Simulation summary

ScH2 (scandium dihydride) [Fm-3m, no. 225], same cell size and shape as LuH2; PET-OMAD-S (machine-learned potential) (remark: without LO-TO splitting); highest zone-center phonon: 1034 cm⁻¹
WTiN [R3m, no. 160]; SevenNet-l3i5 (machine-learned potential) (remark: without LO-TO splitting); highest zone-center phonon: 510 cm⁻¹
NaCdSi [P4/nmm]; DFT (r2SCAN) (remark: without LO-TO splitting); highest zone-center phonon: 251 cm⁻¹
zincblende indium(III) phosphide, under 2 GPa pressure; DFT (LDA) (remark: without LO-TO splitting); highest zone-center phonon: 313 cm⁻¹; vs lab value: InP (zinc blende, F-43m) at ambient pressure: highest zone-centre phonon 305 cm⁻¹ (single crystal, 300 K, Raman scattering)
ZnGeN2 (zinc germanium nitride) [R-3m, no. 166]; DFT-PBEsol (remark: without LO-TO splitting); highest zone-center phonon: 629 cm⁻¹; vs lab value: ZnGeN2 (Pna21): highest zone-centre phonon 785.9 cm⁻¹ (single crystal, polarized micro-Raman)
Mo2RhAl5 [P4/mmm, no. 123]; DFT-PBEsol (remark: without LO-TO splitting); highest zone-center phonon: 369 cm⁻¹
galena (PbS) [Fm-3m]; DFT-PBEsol (remark: without LO-TO splitting); highest zone-center phonon: 69 cm⁻¹; vs lab value: highest zone-centre phonon 65.04 cm⁻¹ (300 K, zone-centre TO phonon)
B2 CoAl [Pm-3m]; BLYP (remark: without LO-TO splitting); highest zone-center phonon: 292 cm⁻¹
VFe2Al [Fm-3m, no. 225]; DFT-PBEsol (remark: without LO-TO splitting); highest zone-center phonon: 390 cm⁻¹
AgAuSn [R3m, no. 160]; PET-MAD-S 1.6 (machine-learned potential) (remark: without LO-TO splitting); highest zone-center phonon: 144 cm⁻¹
In2PAs [R-3m]; DFT-PBEsol (remark: without LO-TO splitting); highest zone-center phonon: 210 cm⁻¹
3C-silicon carbide, under 15 GPa pressure; DFT-PBE (remark: without LO-TO splitting); highest zone-center phonon: 852 cm⁻¹; vs lab value: SiC (3C (zinc blende), F-43m) at ambient pressure: highest zone-centre phonon 797.5 cm⁻¹ (292 K, FTIR reflectance)